First-principles data

Sc3BSn (Pm-3m) by GGA-PBEsol => mass per unit volume 4.497 g/cm^3, average distance from each atom to its closest neighbor 2.493 angstrom, cell length a 4.604 angstrom, mean distance d_avg of the 12 nearest atoms from the Sn site 3.256 angstrom [experimental value: a = 4.571 Å (antiperovskite)]
NbWMo2 (Fm-3m, No. 225) by PET-MAD-S 1.6 (machine-learned potential) => formation enthalpy -0.09 eV/atom
NaInSe2 (R-3m) by HSE06 => calculated bandgap energy 1.90 eV
AuPd2In (P-3m1) by GGA-PBEsol => bulk modulus B 145 GPa
ScAuGe (F-43m, No. 216) by PET-OMAD-S (machine-learned potential) => volume 19.8 Å³ per atom [experimental value: ScAuGe (P63mc): volume 18.34 Å³/atom (diffraction)]
defect chalcopyrite HgAl2Se4 (I-4) by GGA-PBEsol => lowest ω_opt(Γ) (< 0 if imaginary) 50.05 cm^-1, direction-averaged lattice contribution to the thermal conductivity at 300 K 2.270 W/m·K, 300 K lattice thermal conductivity (LTC) transverse to the c axis 2.312 W/m·K, c-axis κ_lat at 300 K 2.185 W/m·K, orientation-averaged phonon thermal conductivity at 300 K for isotopically pure material 2.290 W/m·K
Zr2VCN2 (P3m1) by optB88-vdW => DOS within ~0.2 eV of E_F 0.418 states/eV per atom
Ru2Al3 (I4/mmm, No. 139), lattice fixed to that of W2Al3 by PBE+SOC => DOS within ~0.2 eV of E_F 0.300 states/eV per atom
HfTi3N4 (Cmmm) by GGA-PBE => DOS within ~0.2 eV of E_F 0.423 states/eV per atom
Al2BAs3 (I-4m2, No. 119) by r²SCAN => calculated lowest direct bandgap 1.131 eV
TaNbSi (P3m1, No. 156) by MACE-MPA-0 (machine-learned potential) => volume 17.2 Å³ per atom
zircon-type ZrSiO4 by HSE06@PBE => calculated lowest direct bandgap 7.222 eV
Sc2GaN3 (P-3m1, No. 164) by PBEsol+SOC => calculated bandgap energy 0.71 eV
CuAl5 (P2/m) by GGA-PBEsol => volume 15.2 Å³ per atom
indium(III) phosphide by LDA => volume 24.6 Å³ per atom [experimental value: volume 25.27 Å³/atom (diffraction)]
TiVC2 (P4/mmm) by GGA-PBEsol => bulk modulus B 296 GPa
indium(III) arsenide, external pressure of 4.5 GPa by GFN1-xTB (tight binding) => volume 26.2 Å³ per atom [experimental value: InAs (F-43m) at ambient pressure: volume 27.79 Å³/atom (diffraction)]
4H-zinc sulphide, initialized in the P63mc phase by GGA-PBEsol => transverse acoustic velocity v_T in polycrystalline form 2.861 km s⁻¹, elastic Debye temperature θ_D 355.6 K [experimental value: ZnS (F-43m): transverse speed of sound 2.776 km/s (295 K, Voigt-Reuss-Hill average of measured elastic constants); ZnS (phase not stated): Debye temperature 315 K (calorimetric, low-temperature limit)]
LiI (P63/mmc) by PBEsol+SOC (remark: doubtful: it includes the strain energy of another functional's geometry) => formation enthalpy -1.36 eV/atom [experimental value: LiI (NaCl type, Fm-3m): formation enthalpy -271.1 kJ/mol, or -1.405 eV/atom (298 K)]
Mo (Im-3m) by LAK => DOS within ~0.4 eV of E_F 0.575 states/eV per atom
AuCuIn (F-43m) by GGA-PBEsol => mean ρ_0 × λ over crystal directions 8.392 10⁻¹⁶ Ω m²
thallium antimony telluride (R-3m, No. 166) by GGA-PBEsol => isotropic shear modulus μ (Hill approximation) 22.08 GPa, Hill-averaged Young's modulus 55.17 GPa, elastic stiffness c11 71.92 GPa, elastic stiffness c12 17.09 GPa, elastic stiffness c13 27.35 GPa, elastic stiffness c33 45.89 GPa
TaRhCoAl (P4mm, No. 99) by MACE-MPA-0 (machine-learned potential) => lowest ω_opt(Γ) (< 0 if imaginary) 90.86 cm^-1
delta-HAlO2 (Pmn2_1, No. 31), biaxially strained by +1.5% in the (001) plane by GGA-PBEsol => calculated bandgap energy 5.75 eV
ε-HfH2 (I4/mmm) by r²SCAN => phonon resistivity ρ_ph perpendicular to c at T = 300 K 13.11 micro-ohm cm, ρ_ph(300 K) along c 13.43 micro-ohm cm, electron-phonon mass enhancement parameter λ 0.228, electron MFP at 300 K 15.47 nm
rock-salt NaBr (Fm-3m), +2% uniaxial strain along [001] by WC => energy difference ΔE with respect to the unstrained lattice 1.199 meV/atom, applied uniaxial stress (σ > 0 for tension) 0.723 GPa
LiPt5 (P6/mmm, No. 191) by r²SCAN (remark: without LO-TO splitting) => highest optical phonon frequency at Γ 247 cm^-1
fluorite calcium fluoride by LDA => CBM effective mass 0.55 m_0
NiAs-type IrSn, biaxially strained by -0.8% in the (0001) plane by GGA-PBE => DOS within ~0.2 eV of E_F 0.390 states/eV per atom, mean Fermi velocity ⟨v_F⟩ 7.995 10⁵ m/s, energy difference ΔE with respect to the unstrained lattice 1.930 meV/atom, average in-plane stress (tensile positive) -1.895 GPa
wurtzite BAs (P63mc) by CHGNet 0.3.0 (machine-learned potential) => volume 14.1 Å³ per atom [experimental value: BAs (F-43m): volume 13.63 Å³/atom (diffraction)]
ScIn3 (Pm-3m), on the lattice of LaIn3 by AM05 => mean Fermi velocity ⟨v_F⟩ 6.164 10⁵ m/s
MoRu2 (I4/mmm, No. 139) by PBEsol+SOC => DOS within ~0.2 eV of E_F 1.285 states/eV per atom, mean Fermi velocity ⟨v_F⟩ 4.258 10⁵ m/s